According to HSE06+SOC, Ni at the Rh position in a sheet of RhSbS3 (1 of 8 replaced) has a calculated widest DOS gap near the Fermi level E_F of 0.762 eV, a maximum local spin moment of 1.494 μ_B and a maximum on-site orbital magnetic moment (absolute value) of 0.155 μ_B. At the r2SCAN level, CuAu-type PtNi shows a near-Fermi-level density of states (DOS, window half-width ≈ 0.4 eV) of 1.040 states/eV per atom, a spin polarization near E_F of -55.93 % and a maximum local spin moment of 0.881 μ_B. In the lab, Ni0.5Pt0.5 (alloy, Fm-3m) shows an ordered moment of 0.28 μB (for Ni, magnetic diffuse neutron scattering). According to r2SCAN, the (11-20) face of GaCu2NiSc4 (space group R-3m) (6.8 Å thick layer) has a surface energy σ of 1.4 J/m2. At the PBEsol level, CuScOS (space group P4/nmm) shows a C13 of 69.77 GPa, a C33 of 148.7 GPa, a C44 of 14.56 GPa, a Poisson's ratio (Hill) of 0.357, a polycrystalline longitudinal sound velocity of 5.655 km s⁻¹ and an isotropic aggregate V_S of 2.663 km s⁻¹.